Computed values

Compound & Space group & System & measured & Functional & Calculated E$_{g}$ [eV] \\
\hline
ScGa$_{2}$AlN$_{4}$ & Pmm2, #25 & under uniaxial strain of +2% in the [100] direction & - & HSE06 & 3.69 \\
Ba$_{2}$ScO$_{3}$F & P4/nmm, #129 & under uniaxial strain of -2.4% in the [001] direction, other dimensions fixed & - & r²SCAN & 4.10 \\
Sr$_{5}$Mg & P$\bar{6}$2m, #189 & - & - & HSE06 & 0.00 \\
tetragonal SrNbNiAs2 & I-4m2 & - & - & HSE06 & 0.00 \\
Bi$_{2}$Sn$_{2}$O$_{7}$ & C2/m, #12 & - & Bi2Sn2O7 (phase not stated): optical gap 2.75 eV (Tauc plot, hydrothermal powder, UV-vis diffuse reflectance) & B3PW91 & 3.21 \\
MoPt3Al2 & P4/mmm & - & - & rSCAN & 0.00 \\
ZrGe$_{2}$O$_{6}$ & P$\bar{3}$1m, #162 & - & - & HSE06 & 5.33 \\
Ti$_{2}$SiGe & Pmmm, #47 & - & - & PBEsol & 0.00 \\
KIrS$_{2}$ & P$\bar{3}$m1, #164 & - & - & HSE06 & 2.39 \\
MgCdGe2As4 & I-4 & - & - & HSE06 & 1.03 \\
SiC$_{2}$As$_{4}$ & Pn$\bar{3}$m, #224 & - & - & N12-SX & 0.00 \\
kesterite Cu2ZnSnSe4 & I-4 & at 1.5 GPa & Cu2ZnSnSe4 (I-4) at ambient pressure: band gap 1.0 eV & GW (G₀W₀@r²SCAN) & 0.29 \\
YO$_{2}$ & Amm2, #38 & - & - & r²SCAN & 2.80 \\
MgZn$_{3}$O$_{4}$ & P$\bar{4}$3m, #215 & pressurized to 8 GPa & MgZn3O4 (alloy, P63mc): band gap 3.83 eV (film, optical absorption) & AM05 & 1.55 \\
Hg3ZnTe4 & Pm & -3.6% uniaxial strain along [100], other dimensions held & - & PBE0-1/3 & 1.74 \\
SnSi$_{3}$ & Pmmn, #59 & in the GeSi$_{3}$ lattice & - & HSE06 & 0.61 \\
Mg$_{3}$VO$_{4}$ & P2/c, #13 & (100) in-plane biaxial strain of -3.6% & - & GW (G₀W₀@r²SCAN) & 3.62 \\
Cs2KLuCl6 & Fm-3m & - & - & HSE06 & 6.47 \\
Ta$_{3}$W$_{2}$ & I4/mmm, #139 & in the Ta$_{3}$Nb$_{2}$ lattice & - & LDA+SOC & 0.00 \\
BaSrAu$_{4}$Ag$_{2}$Zn$_{4}$ & C2/m, #12 & pressurized to 6 GPa & - & HSE06 & 0.00 \\
Cd$_{2}$ZnS$_{2}$Te & P3m1, #156 & - & - & BEEF-vdW & 0.00 \\
tetragonal ZnPbSb2 & I-42d & - & - & N12 & 0.00 \\
HgGa$_{2}$S$_{2}$Se$_{2}$ & C2, #5 & pressurized to 1 GPa & - & mTASK & 2.45 \\
MgZn$_{3}$Se$_{3}$Te & P3m1, #156 & - & - & DD-r²SCANH & 1.96 \\
MgHgSe$_{2}$ & P3m1, #156 & in the MgHgS$_{2}$ lattice & - & PBEsol & 0.33 \\
KLiS & P6$_{3}$/mmc, #194 & - & - & HSE06 & 3.79 \\
Ba$_{3}$CaTe$_{4}$ & Cmmm, #65 & (001) in-plane biaxial strain of +2% & - & LDA & 1.21 \\
YNi$_{3}$Cu$_{2}$ & P6/mmm, #191 & under biaxial strain of +1.5% in the (0001) plane, other dimensions fixed & - & vdW-DF3-opt2 & 0.00 \\
VPt$_{3}$ & Pm$\bar{3}$m, #221 & under uniaxial strain of -1% in the [111] direction & - & r²SCAN & 0.00 \\
Be$_{2}$GePbP$_{4}$ & I$\bar{4}$, #82 & - & - & HSE06 & 0.75 \\
Mg$_{3}$Nb$_{2}$O$_{8}$ & C2/m, #12 & - & - & BLYP & 4.30 \\
SrGaB$_{2}$O$_{6}$ & R$\bar{3}$, #148 & (0001) in-plane biaxial strain of +1% & - & optB88-vdW & 0.00 \\